Simulation summary

formula & space group & case & method & volume [Å^3/atom] & observed \\
\hline
TiCrCo4 & F-43m & - & PBE & 12 & - \\
MoRu3 & Imm2 & - & PBEsol & 14 & - \\
Hf3N4 (hafnium(IV) nitride) & Fd-3m & - & CHGNet 0.3.0 (machine-learned potential) & 13 & Hf3N4 (I-43d): volume 10.75 Å³/atom (diffraction) \\
CuGaTe2 (copper gallium telluride) & C2/m & - & MACE-MPA-0 (machine-learned potential) & 23 & - \\
Co2NiAl3 & P-3m1 & - & PET-OMat-S (machine-learned potential) & 12 & - \\
ordered Cs0.5Rb0.5BiF4 & P2/m & - & CHGNet 0.3.0 (machine-learned potential) & 20 & - \\
dolomite-type BaB2TiO6 & - & +3% [0001] uniaxial strain & PBEsol & 12 & unstrained BaB2TiO6 (R-3): volume 11.92 Å³/atom (diffraction) \\
KLaHf2O6 & Amm2 & - & PBE & 14 & - \\